First-principles data

Compound & Symmetry & Case & Method & Remark & Result & experiment \\
\hline
ordered Cd$_{0.6}$Zn$_{0.4}$S$_{0.2}$Te$_{0.8}$ & Cm & - & r²SCAN+SOC & - & hole conductivity effective mass (directional harmonic mean) 0.202 m₀ & - \\
scandium monogermanide & Pnma & - & HISS & - & calculated energy band gap 0.00 eV & - \\
Mn$_{6}$Bi$_{3}$SeS$_{2}$ & C2/m & - & DFT (LDA) & doubtful: it includes the strain energy of another functional's geometry & formation energy per atom 0.28 eV atom⁻¹ & - \\
HfZr$_{2}$Ti$_{3}$Nb$_{3}$Pd$_{3}$ & Cmm2 & - & PET-OMat-S (machine-learned potential) & - & shear modulus (VRH average) 39.93 GPa; isotropic Young's modulus in the Voigt–Reuss–Hill (VRH) scheme 109.1 GPa; largest normal-mode wavenumber at the simulation cell's Brillouin-zone center 241.6 cm-1; formation energy referenced to the P4mm phases of HfTiNbPd and ZrTiNbPd -0.253 meV per atom; Poisson's ratio from the Hill-averaged bulk and shear moduli 0.366; isotropic aggregate V$_{P}$ 4.727 km s⁻¹ & - \\
ScNi5 & Cmmm & - & DFT-PBEsol & - & average volume per atom 11.6 Å³/atom & ScNi5 (P6/mmm): volume = 12.34 Å³/atom (diffraction) \\
ScAlN2 & C2/m & +2% uniaxial strain along [100] & DFT-r2SCAN & - & longest Sc–X distance (X = first-shell neighbor) 2.258 Å; average strain perpendicular to the loading direction -0.297 % & - \\
V$_{4}$Rh & C2/m & - & MACE-MPA-0 (machine-learned potential) & - & lowest zone-center optical phonon frequency (negative if imaginary) 113.8 cm-1 & - \\
BaZnCu$_{2}$P$_{2}$ & P$\bar{3}$m1 & - & r²SCAN+SOC & - & electronic DOS in a window of about ±0.2 eV centered on the Fermi energy 0.071 states/eV per atom & - \\
Hf2CAs & P63/mmc & - & HISS & - & electronic DOS in a window of about ±0.2 eV centered on the Fermi energy 0.334 states/eV per atom & - \\
AlIn3Se8 & Cm & - & HSE06+D3(BJ) & doubtful: it includes the strain energy of another functional's geometry & formation energy referenced to the C2/m phases of InSe$_{2}$ and AlSe$_{2}$ 17.07 meV per atom & - \\
ordered Hg$_{0.4}$Zn$_{0.6}$S$_{0.2}$Se$_{0.8}$ & R3m & (11$\bar{2}$0) biaxial strain, ε = +3.6% & Stillinger-Weber (force field) & - & energy difference ΔE with respect to the unstrained lattice 20.13 meV per atom; average in-plane stress (tensile positive) 3.559 GPa & - \\
NiGe2 & Fm-3m & - & GW (G0W0@PBE) & - & electronic DOS in a window of about ±0.2 eV centered on the Fermi energy 0.382 states/eV per atom; average electron speed at the Fermi level 6.146 10⁵ m/s & - \\